Q: What does HSEsol give for Cu₂Al₂Se₃S (C2)?
A: The computed band gap is 2.47 eV.

Q: What does r2SCAN-L give for PaCu2Ga2 (P4/nmm)?
A: The computed band gap is 0.00 eV.

Task: estimate the HSE06 hybrid DFT result for Ba8Sr8Ca8Mo8O47S (Imm2).
Answer: computed band gap 2.91 eV

Q: What does HSE06 hybrid DFT give for BaNb₂O₆ (Fm3̄m)?
A: The computed band gap is 2.75 eV.
Measurements on BaNb2O6 (C2221) find a band gap of 3.77 eV (powder, diffuse reflectance).

Task: estimate the HSE06 hybrid DFT result for Sr₂₄Hf₃TcO₃₂ (Pm3̄m).
Answer: computed band gap 3.70 eV

Task: estimate the HSE06 hybrid DFT result for SnSi₂O₆ (C2/c).
Answer: computed band gap 5.26 eV

Q: What does HSE06 hybrid DFT give for PbAlO(BO₃) (Pnma)?
A: The computed band gap is 4.05 eV.

Task: estimate the r2SCAN meta-GGA result for Ag3ScCl6 (R-3).
Answer: computed band gap 3.09 eV

Task: estimate the HSE06 hybrid DFT result for Ag₄TeS₅ (P1̄).
Answer: computed band gap 1.30 eV

Q: What does HSE06 hybrid DFT give for BaAs₂Se₄ (P2₁/c)?
A: The computed band gap is 1.73 eV.

Task: estimate the HSE06 hybrid DFT result for YBiS₃ (P2₁/m).
Answer: computed band gap 2.34 eV

Q: What does HSE06 hybrid DFT give for HgAl2Se4 (Fd-3m)?
A: The computed band gap is 1.37 eV.

Task: estimate the HSE06 hybrid DFT result for La₂ZnO₄ (Pnma).
Answer: computed band gap 4.40 eV

Task: estimate the HSE06 hybrid DFT result for Sr₄CaCl₁₀ (Immm).
Answer: computed band gap 6.52 eV

Task: estimate the HSE06 hybrid DFT result for Sr₅Pb₃ (I4/mcm).
Answer: computed band gap 0.00 eV

Task: estimate the r2SCAN meta-GGA result for perovskite CuSeO₃.
Answer: computed band gap 1.08 eV
As measured, CuSeO3 (phase not stated) has a band gap of 3.9 eV.

Q: What does r2SCAN+rVV10 give for RbK3(TeO3)2 (P-3)?
A: The computed band gap is 3.92 eV.

Q: What does HSE06 with spin-orbit coupling give for monoclinic Cu₂SiS₃?
A: The computed band gap is 2.46 eV.
Experiment gives it a band gap of 2.56 eV (powder).

Task: estimate the HSE06 with spin-orbit coupling result for MgHg₂Cd₂Se₅ (I4̄m2).
Answer: computed band gap 0.86 eV

Q: What does r2SCAN+rVV10 give for Ba9In4H (I4/m)?
A: The computed band gap is 0.00 eV.

Q: What does HSE06 hybrid DFT give for LuAl(BO₃)₂ (R3̄)?
A: The computed band gap is 7.78 eV.

Task: estimate the DD-r2SCANH with spin-orbit coupling result for HfGeO₄ (I4₁/amd).
Answer: computed band gap 7.45 eV

Task: estimate the HSE06 hybrid DFT result for Cd₆FeO₈ (I4/mmm).
Answer: computed band gap 1.38 eV

Task: estimate the DD-RSH-CAM with spin-orbit coupling result for YbBr2 (Pbca).
Answer: computed band gap 6.37 eV

Q: What does r2SCAN+rVV10 give for Zn₃MoN₄ (Pmn2₁)?
A: The computed band gap is 2.45 eV.

Q: What does r2SCAN+rVV10 give for Cu3Ti-type Cu₃Sn?
A: The computed band gap is 0.00 eV.
In experiments on Cu3Sn (phase not stated), the band gap is 0 eV (a metal, no gap).

Q: What does DFT (PBEsol) give for Sc₂InN (P6₃/mmc)?
A: The computed band gap is 0.00 eV.

Task: estimate the r2SCAN meta-GGA result for Mg₄Rh₅In (P4/mmm).
Answer: computed band gap 0.00 eV

Task: estimate the r2SCAN meta-GGA result for half-Heusler YNiSb.
Answer: computed band gap 0.40 eV

Q: What does r2SCAN meta-GGA give for CaSc₇Hf₁₆N₁₆ (Fmmm)?
A: The computed band gap is 0.00 eV.

Task: estimate the HSE06+D3 result for AgGaTeSe (I2₁2₁2₁).
Answer: computed band gap 1.42 eV

Q: What does r2SCAN meta-GGA give for InRhO₃ perovskite?
A: The computed band gap is 0.92 eV.